{"compound": "CoSn-type PtTl", "system": "compare: structure", "method": "RPBE", "GGA-RPBE atomic volume [A^3/atom]": 23.32, "RPBE formation energy [eV atom⁻¹]": -0.090}
{"compound": "L12 Pd3Sn", "space_group": "Pm-3m", "method": "DFT (r2SCAN)", "average volume per atom [A^3/atom]": 16.0, "measured": "volume 15.71 Å³/atom (diffraction)"}
{"compound": "Ba₂EuO₃", "space_group": "P3̄m1, no. 164", "method": "DFT (r2SCAN)", "maximum local magnetic moment [μ_B]": 6.59, "Js [T]": 0.00, "absolute DOS spin polarization at EF [%]": 0.0, "min(E_non-FM) − EFM [meV per magnetic atom]": -5}
{"compound": "Sr₂AlH₄I₃", "space_group": "P2₁, no. 4", "method": "hybrid DFT (HSE06)", "calculated VBM–CBM gap [eV]": 4.65}
{"compound": "hBN with C on B(0,0) B(1,1) N(0,0) and Be on B(1,0) at (+3, +3)% strain", "method": "ΔSCF with r²SCAN", "E(triplet) − E(ground state) [eV]": 2.76}
{"compound": "Si₂Ge₁Si₁ slab terminated by Cl on the first face and NC on the opposite face, with +1% strain and 24.5×10¹² holes/cm²", "method": "Quantum ESPRESSO (PBE, charged gate)", "ΔEg (Stark) [meV]": -95}
{"compound": "CsSr2Pb3F11", "space_group": "Cm", "method": "DFT (r2SCAN)", "average volume per atom [A^3/atom]": 18.9}
{"compound": "wolframite-type ScTaO₄", "method": "DFT (r2SCAN)", "high-frequency dielectric constant ε∞ (r2SCAN)": 4.66}
{"compound": "CdGaI₃", "space_group": "R3̄, no. 148", "system": "(011̄2) facet", "method": "r²SCAN+rVV10", "surface energy per unit area [J/m2]": 0.17}
{"compound": "TbNi12B6", "space_group": "R-3m", "method": "DFT (r2SCAN)", "theoretical density [g/cc]": 8.23, "ΔE vs. competing phases [meV atom⁻¹]": -33, "D(EF) [per eV per atom]": 0.47}
{"compound": "Ba3Gd4O9", "space_group": "R3", "system": "interstitial O", "method": "DFT (r2SCAN)", "binding energy for single-O insertion [eV]": 0.15, "volume occupied by a single inserted O atom [Å³]": 7.0, "change in total cell magnetisation on addition of one oxygen atom [μ_B]": 0.00}
{"compound": "B-containing Σ = 5 (310) CSL boundary in Co", "method": "VASP (PBEsol)", "grain boundary segregation energy [eV per solute]": -1.69, "embrittling potency of the solute [eV per solute]": -0.664, "E_seg (weakest-bound solute) [eV]": -1.69, "GB excess volume [Å]": 0.389}
{"compound": "zinc-doped GaAs with a dopant concentration of 10^19.5 cm⁻³, annealed at 400 °C after growth at 500 °C, an anion share of 0.6 and a hydrogen partial pressure of 10^−1 bar", "method": "Our DFT code (r²SCAN)", "remark": "in holes, at the solubility limit", "log10 of the doping limit in cm⁻³": 20.26}
{"compound": "CaRh₂Ge₂", "space_group": "I4/mmm, no. 139", "method": "DFT (r2SCAN)", "average volume per atom [A^3/atom]": 17.9}
{"compound": "Cd4Te3Se", "space_group": "Pmm2", "method": "r²SCAN+rVV10", "enthalpy of formation [eV atom⁻¹]": -0.56}
{"compound": "ZrPSe", "space_group": "P4/nmm", "system": "(001) surface", "method": "r²SCAN+rVV10", "WF [eV]": 4.49}
{"compound": "Ga-doped Si with a doping level of 10^19.3 cm⁻³ and a growth temperature of 900 °C", "method": "VASP (PBEsol)", "common logarithm of the number of holes per cubic centimeter": 19.30, "acceptor energy level [eV]": 0.0362, "log₁₀ of the charge carried by compensating defects in e per cm³": 12.64, "log10 concentration at the solubility limit (at./cm³)": 19.88, "chemical potential excess over saturation [eV]": -0.162}
{"compound": "1.2% compressively strained Mo(100)–CaO–MnO stack", "method": "Our DFT code (PBE)", "Φ [eV]": 3.07, "energy of ordering [meV]": 56.5, "stress in the film [N/m]": -8.10, "W_sep [J/m2]": 1.56}
{"compound": "10 um 3C-Al₃GaN₄ with 2E15/cm3 doping", "method": "PBE electron-phonon scattering with PBE bands corrected to HSE06, in an energy-diffusion equation", "electron drift velocity at the breakdown field [10⁷ cm/s]": 1.01}
{"compound": "AlAsO4", "space_group": "R32", "method": "QSGW", "calculated VBM–CBM gap [eV]": 8.93}
{"compound": "wurtzite BP", "space_group": "P63mc", "system": "interstitial H", "method": "r²SCAN, against HSE06's band edges", "donor level below the CBM [eV]": 0.97, "Hi acceptor level above the VBM [eV]": 0.74, "ionisation energy of the defect's deepest level with respect to the closer band edge [eV]": 0.74}
{"compound": "AlN–GaN alloy (2% GaN) doped with Mg to 10^16.7 cm⁻³, grown at 1275 °C, anion share 1 and a hydrogen partial pressure of 10^0 bar, with a post-growth anneal at 1275 °C", "method": "VASP (PBEsol with hybrid band edges)", "remark": "hydrogen from H2 or its compound with the anion, whichever gives it the lower chemical potential", "acceptor energy level [eV]": 1.20}
{"compound": "gamma''-NbNi3", "space_group": "I4/mmm", "method": "r²SCAN+rVV10", "enthalpy of formation [eV atom⁻¹]": -0.28, "measured": "NbNi3 (δ): formation enthalpy -130 kJ/mol, or -0.33 eV/atom"}
{"compound": "Ba₂ZnTeO₆", "space_group": "R3̄m, no. 166", "method": "hybrid DFT (HSE06)", "calculated VBM–CBM gap [eV]": 3.84, "measured": "band gap 3.52 eV (12-layer polytype, powder, UV-visible absorption)"}
{"compound": "Na₂PdF₄", "space_group": "P2₁/c, no. 14", "method": "r²SCAN+rVV10", "calculated VBM–CBM gap [eV]": 1.51}
{"compound": "β-Ge3N4", "space_group": "P63/m", "system": "(21-30) surface", "method": "r²SCAN+rVV10", "WF [eV]": 5.31}
{"compound": "RbAuB₄N₄", "space_group": "Pmm2, no. 25", "method": "r²SCAN+rVV10", "theoretical density [g/cc]": 4.40, "cohesive energy per atom [eV atom⁻¹]": 6.03}
{"compound": "CrVO4-type AlPO₄", "system": "compare: structure", "method": "RPBE", "GGA-RPBE atomic volume [A^3/atom]": 10.39, "RPBE formation energy [eV atom⁻¹]": -2.336, "measured": "AlPO4 (P3221): volume 12.88 Å³/atom (298 K, diffraction); AlPO4 (phase not stated): formation enthalpy -1733.8 kJ/mol (single crystal, 298 K)"}
{"compound": "Mg₇O₆(OH)₂", "space_group": "P3̄m1, no. 164", "method": "DFT (r2SCAN)", "enthalpy of formation [eV atom⁻¹]": -2.64}
{"compound": "CsCl-type RuSi", "space_group": "Pm-3m", "method": "DFT-PBEsol", "net magnetization [μ_B/atom]": 0.00}
{"compound": "Ba2ErSbO6", "space_group": "Fm-3m", "method": "DFT (r2SCAN)", "theoretical density [g/cc]": 7.40, "ΔE vs. competing phases [meV atom⁻¹]": -118}
{"compound": "ZrIn3", "space_group": "I4/mmm", "method": "DFT (r2SCAN)", "average volume per atom [A^3/atom]": 22.4}